First-principles data

Within DFT (r2SCAN), Li$_2$Mn$_2$GeTe$_5$ (No. 36) is found to have a formation energy of -0.58 eV per atom.
TiSiTe3 (P-1) was studied in DFT (r2SCAN), where its formation energy equals -0.51 eV per atom.
Within r2SCAN+rVV10, HgWI$_6$ (No. 2) is found to have a density of 6.54 g/cm³, an energy above competing phases of 36 meV/atom and a cohesive energy of 2.41 eV/atom.
Within DFT (r2SCAN), NiCuAg$_3$ (No. 147) (remark: the magnetic order is undecided) is found to have a largest atomic moment of 0.83 μB, a magnetisation of 0.11 T, a size of the spin polarisation at Fermi level of 37 % and a lead of parallel spins over the best other order of 0.0 meV per magnetic atom.
CuNi$_2$O$_3$ (No. 12) was studied in r2SCAN+U, where its bulk modulus equals 191 GPa.
Ba$_2$MoTcO$_6$ (No. 139) was studied in DFT (r2SCAN), where its volume equals 13.2 Å³ per atom.
Li2PtH6 (Fm-3m) was studied in DFT (r2SCAN), where its mean energy to give off all its H2 equals 0.71 eV per molecule and its mass that it can give off as H2 equals 2.81 %.
Within r2SCAN+U, ordered Zr$_{0.5}$Ti$_{0.5}$O$_2$ (No. 2) is found to have a calculated least direct gap of 3.78 eV. In the lab, Zr0.5Ti0.5O2 (alloy, Pbcn) shows a band gap of 3.65 eV (diffuse reflectance at room temperature).
Within DFT (r2SCAN), Mn$_{13}$Si$_2$ (No. 65) is found to have a net magnetic moment of 0.24 μB per atom.
Within DFT (r2SCAN), LaGaWO6 (P63/m) is found to have a net magnetic moment of 0.00 μB per atom.
Within DFT (r2SCAN), PrH$_3$ (praseodymium(III) hydride) (No. 12) is found to have a volume of 10.5 Å³ per atom.
K$_3$LuF$_6$ (No. 14) was studied in r2SCAN0, where its calculated least direct gap equals 9.64 eV, its calculated band gap with spin-orbit coupling equals 9.35 eV, its density equals 3.76 g/cm³ and its energy above competing phases equals 13 meV/atom.
NiPd2Au (P4/mmm) was studied in DFT (PBEsol), where its shear modulus equals 64 GPa and its Young's modulus equals 174 GPa.
Within r2SCAN+rVV10, SnIrTeSe6 (P-1) is found to have a density of 6.12 g/cm³, an energy above competing phases of 71 meV/atom, a cohesive energy of 3.54 eV/atom and a states at Fermi level of 0.11 per eV per atom.
Within r2SCAN+rVV10, In$_2$Ge$_2$Te$_5$ (No. 164) is found to have a density of 5.75 g/cm³, an energy above competing phases of 59 meV/atom and a cohesive energy of 3.10 eV/atom.
Within r2SCAN+rVV10, Cu2ZnMn3O8 (P4332) is found to have a bulk modulus of 182 GPa.
Ta$_7$Re$_3$Au (No. 107) was studied in DFT (r2SCAN), where its formation energy equals -0.28 eV per atom.
Within DFT (r2SCAN), TaVGe$_2$ (No. 63) is found to have a net magnetic moment of 0.00 μB per atom.
Within DFT (r2SCAN), B$_3$NO$_6$ (No. 1) is found to have a density of 1.75 g/cm³, an energy above competing phases of 64 meV/atom and a cohesive energy of 5.92 eV/atom.
Within DFT (r2SCAN), Ca$_5$GeP$_2$ (No. 119) is found to have a density of 2.24 g/cm³, an energy above competing phases of 126 meV/atom and a cohesive energy of 3.61 eV/atom.
Within r2SCAN+rVV10, AgInO(AsO4) (P21/m) is found to have a formation energy of -1.23 eV per atom.
Ni$_3$Pd$_{13}$Te$_2$ (No. 150) (double counting: fixed, bands: r2scan, kelvin: 600) was studied in r2SCAN+DMFT at 600 K with a fixed double counting, where its magnetic ions' share of the states at the poorer edge of the gap by DMFT, taken as 0 if there is no gap or a wide band sets it equals 0.00 %.
Ni$_2$CuC$_2$ (No. 164) was studied in r2SCAN+rVV10, where its formation energy equals 0.12 eV per atom.
Within DFT (r2SCAN), ordered AlAs$_{0.5}$P$_{0.5}$ (No. 122) is found to have a volume of 21.7 Å³ per atom.